1. cubic V3SnC in Pm-3m, cubic: DFT (r2SCAN) formation energy -0.29 eV/atom
2. monoclinic ordered Th5Hf2.5Ti0.5O16 in P2, monoclinic, (0 1 0) slab: DFT (r2SCAN) surface energy per unit area 1.30 J/m2
3. Ca3(BO3)2 in R-3c: DFT (r2SCAN) formation energy -3.15 eV/atom [experiment: formation enthalpy -3429.1 kJ/mol (298 K)]
4. triclinic Ge2NbO6 in P-1, triclinic: DFT (r2SCAN) crystallographic density D_x 6.09 g/cm^3, signed distance to the hull of all other phases (positive above) 58 meV/atom, cohesive energy of the solid 5.60 eV/atom
5. tetragonal Rb2KI2 in P4/nmm, tetragonal, (1 1 3) slab: r2SCAN+rVV10 surface energy per unit area 0.17 J/m2
6. Mn2Rh2C in P4/mmm: DFT (r2SCAN) largest atom-resolved magnetic moment 4.29 μB, spontaneous magnetization 0.00 T, absolute spin polarisation at the Fermi level 0.00 %, energy of the lowest non-ferromagnetic order relative to the ferromagnetic state -146 meV per magnetic atom
7. tetragonal Hf3V2C2 in I4/mmm, tetragonal, bands: pbesol: PBEsol+Gutzwiller Gutzwiller mass enhancement m*/m 1.10, γ per f.u. (Gutzwiller) 21.8 mJ/(mol K²), r.m.s. on-site magnetic moment per Cartesian component at the largest-moment site (Gutzwiller method) 1.79 μB
8. tetragonal CoHfSnO6 in P42nm, tetragonal: r2SCAN+U+rVV10 largest atom-resolved magnetic moment 0.95 μB, spontaneous magnetization 0.00 T, energy of the lowest non-ferromagnetic order relative to the ferromagnetic state -6 meV per magnetic atom
9. Au3Ga4Al2 in Immm, (031) surface: DFT (r2SCAN) vacuum work function 4.44 eV
10. monoclinic Sb3S4 in C2/m, monoclinic: r2SCAN+rVV10 atomic volume 26.9 Å³ per atom
11. Mn3CrTe6 in P-31c, (11-20) surface: DFT (r2SCAN) vacuum work function 5.07 eV
12. monoclinic P2SeS4 in C2, monoclinic: DFT (r2SCAN) net spin moment 0.00 μB/atom
13. neltnerite (CaMn6SiO12): r2SCAN+U net spin moment 1.20 μB/atom
14. rhombohedral ordered Mg0.6Cd0.4O in R-3m, rhombohedral: DFT (r2SCAN) crystallographic density D_x 5.84 g/cm^3, signed distance to the hull of all other phases (positive above) 71 meV/atom, cohesive energy of the solid 4.36 eV/atom
15. hexagonal ZrN in P63/mmc, hexagonal, (10-10) slab: DFT (PBEsol) surface energy per unit area 1.78 J/m2
16. tetragonal Ti2RuO6 in I41/amd, tetragonal: DFT (r2SCAN) net spin moment 0.00 μB/atom
17. trigonal Sc7Nb2B6O6 in P-3m1, trigonal: DFT (r2SCAN) atomic volume 10.3 Å³ per atom
18. LiWO3 in Pnma: r2SCAN+U theoretical smallest direct band-gap energy E_g,dir 1.02 eV
19. tetragonal ZrCoSi in P4/nmm, tetragonal: DFT (r2SCAN) (remark: the magnetic order is undecided) largest atom-resolved magnetic moment 0.44 μB, spontaneous magnetization 0.00 T, absolute spin polarisation at the Fermi level 0.00 %, energy of the lowest non-ferromagnetic order relative to the ferromagnetic state -0.9 meV per magnetic atom
20. monoclinic CrNiSi2 in P21, monoclinic: DFT (r2SCAN) atomic volume 11.4 Å³ per atom
21. tetragonal FeCo3 in P4/mmm, tetragonal: DFT (r2SCAN) bulk modulus B 199 GPa
22. Ru2FeAl in P4/mmm: DFT (r2SCAN) atomic volume 13.1 Å³ per atom
23. monoclinic Mn2Zn3Sb4 in Pm, monoclinic: r2SCAN+rVV10 (remark: the magnetic order is undecided) net spin moment 0.85 μB/atom
24. hexagonal Ta6PdC5 in P63/mmc, hexagonal: DFT (r2SCAN) net spin moment 0.00 μB/atom
25. tetragonal TiBe12 in I4/mmm, tetragonal: the RPA on formation and cohesion (on r2SCAN's orbitals) RPA cohesive energy 3.44 eV/atom
26. RuCu in Pmma: DFT (r2SCAN) atomic volume 12.8 Å³ per atom
27. orthorhombic NiTa2O6 in Pnnm, orthorhombic: r2SCAN+U atomic volume 11.4 Å³ per atom [experiment: NiTa2O6 (P42/mnm): volume 11.33 Å³/atom (diffraction)]
28. monoclinic SnV3O9 in Cc, monoclinic: r2SCAN+DMFT at 600 K proportion of the DMFT states at the poorer bandgap edge belonging to one kind of magnetic ion 32 %
29. Ti2TaO2N3 in Cmcm: r2SCANh net spin moment 0.00 μB/atom
30. triclinic CuCoScF7 in P-1, triclinic: r2SCAN+U theoretical E_g 1.12 eV
31. VPd6Sb in Fm-3m: DFT (r2SCAN) rigidity modulus 66 GPa, Young's modulus of elasticity 175 GPa
32. tetragonal Ni2Pd3Cu3 in P4mm, tetragonal: DFT (r2SCAN) (remark: the magnetic order is undecided) largest atom-resolved magnetic moment 0.89 μB, spontaneous magnetization 0.00 T, absolute spin polarisation at the Fermi level 0.00 %, energy of the lowest non-ferromagnetic order relative to the ferromagnetic state -1 meV per magnetic atom